We ran PET-OMAD-S+D3(BJ) (machine-learned potential) on InGa3SeS3 (space group P3m1) (-3% axial strain in the [0001] direction) and found that its volume per atom is 22 Å^3/atom.
When La3Y3TaNbO14 (space group P1) is calculated with PBEsol, the volume per atom is 14 Å^3/atom.
When L10 CoNi (space group P4/mmm) is calculated with PBEsol, the volume per atom is 10 Å^3/atom.
We ran PBE on Ge2SiN4 (space group I-42d) and found that its volume per atom is 11 Å^3/atom.
When GeSi7C8 (space group R3m) is calculated with r2SCAN, the volume per atom is 11 Å^3/atom.
We ran r2SCAN on InGaN2 (space group P3m1) (+1.5% axial strain in the [1-100] direction) and found that its volume per atom is 14 Å^3/atom.
When PbSn4S5 (space group I4/mmm) (under biaxial strain of +1.6% in the (001) plane) is calculated with PBEsol, the volume per atom is 25 Å^3/atom.
When InGaPAs (space group Pmm2) is calculated with PBE+D3(BJ), the volume per atom is 25 Å^3/atom.
In the lab, unstrained NiAl (Pm-3m) shows a volume of 11.96 Å³/atom (diffraction). When NiAl (space group R-3m) (-1.6% uniaxial strain along [1-100]) is calculated with PBEsol, the volume per atom is 12 Å^3/atom.
We ran r²SCAN+rVV10 on Al8Te2Se3S3 (space group P3m1) and found that its volume per atom is 25 Å^3/atom.
We ran GFN1-xTB (tight binding) on AlB3As4 (space group Imm2) and found that its volume per atom is 15 Å^3/atom.
When Pb2SbNbO6 (space group Amm2) (under biaxial strain of -1% in the (010) plane) is calculated with MACE-MPA-0 (machine-learned potential), the volume per atom is 19 Å^3/atom.
We ran revPBE on Hf3TiN4 (space group Pm-3m) and found that its volume per atom is 11 Å^3/atom.
We ran MACE-MPA-0 (machine-learned potential) on SrAl2TiO6 (space group P4/mmm) and found that its volume per atom is 10 Å^3/atom.
We ran PBE+D3(BJ) on WZrS4 (space group P-6m2) and found that its volume per atom is 19 Å^3/atom.
When Ba4P2FCl (space group C2/m) is calculated with PBEsol, the volume per atom is 32 Å^3/atom.
We ran Stillinger-Weber (force field) on CdZn2S3 (space group P3m1) (under biaxial strain of -1.2% in the (0001) plane) and found that its volume per atom is 21 Å^3/atom.
When CaFCl (P4/nmm) at ambient pressure is measured, the volume is 17.23 Å³/atom (diffraction). We ran PBE on rorisite (CaFCl) (space group P4/nmm) (at 2.5 GPa) and found that its volume per atom is 17 Å^3/atom.
When Zr4Al2SbP (space group Pm) (+1.5% biaxial strain in the (001) plane) is calculated with PBEsol, the volume per atom is 19 Å^3/atom.
Experimentally, MgGeO3 (R-3) has a volume of 9.67 Å³/atom (diffraction). When ilmenite-type MgGeO3 is calculated with LDA, the volume per atom is 9 Å^3/atom.
As measured, unstrained BeO (P42/mnm) has a volume of 6.97 Å³/atom (diffraction). When beta-BeO (under biaxial strain of +1% in the (001) plane) is calculated with r2SCAN, the volume per atom is 7 Å^3/atom.
We ran PBE on Cr6Ir7In8Al8 (space group Fmm2) and found that its volume per atom is 18 Å^3/atom.
We ran PBE on In8TeSeS6 (space group Cm) and found that its volume per atom is 28 Å^3/atom.
When TiW (space group Pm-3m) is calculated with PBEsol, the volume per atom is 15 Å^3/atom.
We ran rev-vdW-DF2 on W2Mo2Se3Te5 (space group Pm) (+1.5% axial strain in the [010] direction) and found that its volume per atom is 25 Å^3/atom.
When CuZnO2 (space group P3m1) is calculated with MACE-MPA-0 (machine-learned potential), the volume per atom is 12 Å^3/atom.
We ran PBEsol on WMoO6 (space group P4mm) and found that its volume per atom is 14 Å^3/atom.
When Ge3Sn (space group P3m1) is calculated with GFN1-xTB (tight binding), the volume per atom is 26 Å^3/atom.
When WAs (space group I41md) is calculated with r²SCAN+rVV10, the volume per atom is 16 Å^3/atom.
When InGaS2 (space group P-6m2) (under biaxial strain of +4.5% in the (0001) plane) is calculated with MACE-MPA-0+D3(BJ) (machine-learned potential), the volume per atom is 26 Å^3/atom.
When NaLaSn2O6 (space group Fm-3m) is calculated with PET-OMat-S (machine-learned potential), the volume per atom is 14 Å^3/atom.
We ran PBE+D3(BJ) on ScI3 (space group P-31m) and found that its volume per atom is 37 Å^3/atom.